Calculated properties

Experiment gives ZnTe (F-43m) a volume of 28.08 Å³/atom (diffraction). With PBEsol, we obtain for zinc telluride (ZnTe) [Pmmn, #59] an atomic volume of 30.5 A^3/atom.

With HISS, we obtain for Sr2CN2F2 [P-3m1] (+1% uniaxial strain along [1-100], other dimensions held) a frequency of the lowest Γ-point optical mode (negative values denote imaginary frequencies) of 74.28 cm⁻¹.